Computed values

crystal	symmetry	case	theory	remark	result	expt.
AgCl6I	Fm-3m	-	SevenNet-0 (machine-learned potential)	-	K_0 27 GPa	-
Mo	Im-3m	-	DFT-PBEsol	-	D(E) averaged from about 0.2 eV below to about 0.2 eV above E_F 0.617 states/eV per atom; Fermi-surface average of v_F 8.032 10⁵ m/s; unscreened plasma energy averaged over polarisation directions 8.859 eV; (ρλ)_avg over directions 5.838 10⁻¹⁶ Ω m²	plasma energy = 7.2 eV (295 K, Drude fit); Mo (Im-3m): product of resistivity and mean free path = 7.7 10⁻¹⁶ Ω m² (film, 295 K, by Fuchs' model, Fuchs-Sondheimer fit of resistivity against thickness)
Cu6In2Rh3Sn	C2/m	-	MACE-MPA-0 (machine-learned potential)	-	K_0 142 GPa	-
Au2Cu9Pd	P-3m1	-	DFT-PBEsol	-	D(E) averaged from about 0.4 eV below to about 0.4 eV above E_F 0.274 states/eV per atom; G_Hill 64.94 GPa; Young's modulus E in the Hill approximation 173.3 GPa; elastic stiffness coefficient c11 281.9 GPa; elastic stiffness coefficient c12 131.4 GPa; elastic stiffness coefficient c13 111.3 GPa	-
AgGa2Rh3	P2/m	-	DFT-HSE06	-	V/N 14 Å³/atom	-
BaN2Ti	I-42d	-	optB86b-vdW	-	heat of formation -1.4 eV/atom	-
CoInMn2	F-43m	-1.5% biaxial strain in the (111) plane	DFT-PBEsol	not the ground state	V/N 14 Å³/atom	-
InN4Sc2Y	P4/mmm	+1% biaxial strain in the (001) plane	DFT (LDA)	-	V/N 12 Å³/atom	-
BaCa3SrTe5	Cm	-	DFT-r2SCAN	doubtful	m_e* 0.38 m₀	-
AsPSeTe2	C2/m	-	r²SCAN+D3(BJ)	-	average distance between As and its 6 nearest neighbours 2.779 angstrom; average distance between P and its 6 nearest neighbours 2.738 angstrom	-
S2Sb2Se	R3m	-	PBEsol+D3(BJ)	-	heat of formation -0.4 eV/atom	-
1T-HfTe2	P-3m1	at 1 GPa	DFT (LDA)	-	D(E) averaged from about 0.2 eV below to about 0.2 eV above E_F 0.320 states/eV per atom; Fermi-surface average of v_F 5.822 10⁵ m/s	-
LaPSeSr	R3m	-	SevenNet-l3i5 (machine-learned potential)	-	V/N 30 Å³/atom	-
In4Ga3P3As4	R3m	+1.5% uniaxial strain along [0001]	DFT-HSE06	-	theoretical smallest direct gap 0.591 eV; energy difference ΔE with respect to the unstrained lattice 2.138 meV atom⁻¹; applied uniaxial stress (σ > 0 for tension) 1.834 GPa	-
Cl6KLiPd	P312	-2.4% biaxial strain in the (11-20) plane	DD-RSH-CAM	-	theoretical smallest direct gap 4.255 eV	-
HfRhNiCu	Pmmm	+0.8% biaxial strain in the (001) plane	DFT-r2SCAN	-	D(E) averaged from about 0.2 eV below to about 0.2 eV above E_F 0.260 states/eV per atom; Fermi-surface average of v_F 3.197 10⁵ m/s; energy difference ΔE with respect to the unstrained lattice 1.692 meV atom⁻¹; mean in-plane stress σ_∥ (positive = tensile) 2.403 GPa	-
InZr3	P63/mmc	-	DFT-PBEsol	-	K_0 105 GPa	-
L12 Fe3Ga	Pm-3m	-1% biaxial strain in the (001) plane	r²SCAN+SOC	-	theoretical electronic band gap 0.0 eV	-
Al6Ga3Hf2Zr	Fmmm	at 4 GPa	LAK	-	D(E) averaged from about 0.4 eV below to about 0.4 eV above E_F 0.273 states/eV per atom	-
H4LiNS4W	I-4	-	SCAN+rVV10	-	heat of formation -0.7 eV/atom	-
ZnMn4S2Te3	R3m	-	PET-OMat-S (machine-learned potential)	-	G_Hill 13.66 GPa; Young's modulus E in the Hill approximation 36.52 GPa; elastic stiffness coefficient c11 58.62 GPa; elastic stiffness coefficient c12 26.80 GPa; elastic stiffness coefficient c13 23.89 GPa; elastic stiffness coefficient c33 69.28 GPa	-
Ga2Ir	Immm	-	DFT-PBEsol	-	Poisson's ratio ν_H in the Hill approximation 0.289; longitudinal wave velocity of the polycrystalline aggregate 4.912 km/s; transverse acoustic velocity v_T in polycrystalline form 2.676 km/s; elastic Debye temperature θ_D 367.2 K	-
CuO8PtRu2	Immm	-1% biaxial strain in the (100) plane	DFT (LDA)	-	theoretical electronic band gap 0.0 eV	-
NbPbRh	F-43m	-	DFT (LDA)	-	theoretical smallest direct gap 0.956 eV	-
Hg2MgTe5Zn2	Imm2	-	PBEsol+D3(BJ)+U	-	V/N 30 Å³/atom	-
AgCu3Rh2	P4/mmm	-	DFT-r2SCAN	-	(ρλ)_avg over directions 7.995 10⁻¹⁶ Ω m²; basal-plane resistivity scaling figure of merit (ρ_0λ) 7.006 10⁻¹⁶ Ω m²; ρλ product along [001] 11.14 10⁻¹⁶ Ω m²	-
CuGa2Hf	P4/mmm	-	r²SCAN+D3(BJ)-ATM	-	V/N 15 Å³/atom	-
CuIr2Y3	P4/mmm	-	DFT-PBEsol	doubtful	D(E) averaged from about 0.2 eV below to about 0.2 eV above E_F 0.554 states/eV per atom	-
CuScAl4O8	R3m	-	DFT-PBEsol	-	heat of formation -2.8 eV/atom	-
Hg3CdSe2Te2	R3m	on the lattice of Hg3ZnSe2Te2	HSE12	-	theoretical smallest direct gap 0.194 eV	-
CsIrSe2	P-3m1	on the lattice of CsIrS2	r²SCAN+D3(BJ)-ATM	-	static dielectric constant κ 11	-
Ba3As2Sb	P-62m	-	B1WC	-	theoretical smallest direct gap 1.175 eV	-